Task: estimate the DFT-PBEsol result for AuCd6 in R-3 (remark: without LO-TO splitting).
Answer: ω_max(Γ) 145 cm-1

Q: What does CHGNet 0.3.0 (machine-learned potential) give for PtNi in Amm2?
A: The mean atomic volume is 13.4 Å³ per atom.

Task: estimate the DFT (LDA) result for CrCuO2 in P63/mmc (biaxial ε∥ = -1.5%, (0001) plane).
Answer: maximum local spin moment 2.614 μ_B
In the lab, unstrained CrCuO2 (R-3m) shows an ordered moment of 2.8 μB (single crystal, for Cr, 5 K, neutron diffraction).

Task: estimate the DFT-r2SCAN result for cubic BaFeO3 in Pm-3m (+2.4% uniaxial strain along [111]).
Answer: lattice constant a 3.961 Å, mass per unit volume 6.447 g/cm^3, nearest-neighbor distance averaged over all atoms 2.139 Å, shortest Fe–neighbor distance in the first coordination shell 1.981 Å, d_max from Fe to its first coordination shell 1.981 Å and average lateral strain -0.453 %
Experimentally, unstrained BaFeO3 (cubic perovskite, Pm-3m) has a = 3.97 Å (powder). Experimentally, unstrained BaFeO3 (perovskite type) has a density of 6.303 g/cm³ (X-ray cell volume).